| formula | symmetry | case | method | remark | result | experimental value |
|---|---|---|---|---|---|---|
| Au3Pd | I4/mmm | - | SevenNet-0 (machine-learned potential) | - | arithmetic mean of the Voigt and Reuss shear moduli 20.32 GPa; Young's modulus E in the Hill approximation 58.21 GPa; elastic constant C11 161.2 GPa; elastic constant C12 132.3 GPa; elastic constant C13 134.7 GPa; elastic constant C33 161.3 GPa | - |
| cubic CsVCl₆ | F4̄3m, #216 | - | PET-OMat-S (machine-learned potential) | - | polycrystalline longitudinal sound velocity 1.660 km/s; transverse sound velocity vt of the polycrystalline aggregate 0.745 km/s; Debye temperature derived from elastic moduli 75.89 K | - |
| cubic silicon(IV) fluoride | I4̄3m, #217 | - | RS-DDH | - | computed Eg 14.7 eV | - |
| triclinic C₁₀H₁₀Cl₂HgN₆O₂ | P1̄, #2 | - | SCAN+rVV10 | doubtful | direction-averaged hole mass mh (harmonic mean) 1.917 m_e | - |
| α-quartz silicon(IV) oxide | P3₂21, #154 | +3% shear strain between [0001] and [11-20] | BKS (force field) | - | ΔE vs. the undeformed cell 1.792 meV per atom; shear stress 1.509 GPa | - |
| cubic CaAs | F4̄3m, #216 | - | PET-MAD-S 1.6 (machine-learned potential) | - | volume per atom 37 Å³/atom | CaAs (P-62m): volume 26.39 Å³/atom (diffraction) |
| trigonal Al₃NiPt | P3m1, #156 | - | PBEsol+DMFT | - | maximum long-time d-shell magnetic moment in the paramagnetic phase 0.019 μ_B; max. instantaneous d moment 0.946 μ_B; effective mass enhancement 1.052 | - |
| tetragonal TaRuN | P4/nmm, #129 | - | HSE | - | computed Eg 0.0 eV | - |
| tetragonal MgMnSe₂ | P4̄m2, #115 | - | HSE | - | largest on-site spin moment 4.492 μ_B | - |
| rhombohedral ScIn₃AlN₅ | R3m, #160 | - | SevenNet-0 (machine-learned potential) | - | E_f -0.5 eV atom⁻¹ | - |
| NaAc2OsSe6 | Fm-3m | - | GGA-PBEsol | - | D(E) averaged from about 0.2 eV below to about 0.2 eV above EF 0.940 states/eV per atom | - |
| hexagonal InCuAl₂O₄ | P6̄m2, #187 | -0.75% uniaxial strain along [11-20] | PET-MAD-S 1.6 (machine-learned potential) | - | volume per atom 11 Å³/atom | - |
| TiTa2Mo5 | I4/mmm | +1.6% uniaxial strain along [110], other dimensions held | LDA | - | D(E) averaged from about 0.2 eV below to about 0.2 eV above EF 0.791 states/eV per atom | - |
| orthorhombic Cu₂AlF₅ | Immm, #71 | - | PET-MAD-S 1.6 (machine-learned potential) | - | E_f -2.4 eV atom⁻¹ | - |
| cubic BaBiS₃ | Pm3̄m, #221 | - | PBEsol+SOC | - | D(E) averaged from about 0.2 eV below to about 0.2 eV above EF 0.595 states/eV per atom | - |
| trigonal HfZrSnSe₆ | P3m1, #156 | at 0.5 GPa | GGA-PBEsol | - | D(E) averaged from about 0.2 eV below to about 0.2 eV above EF 0.396 states/eV per atom | - |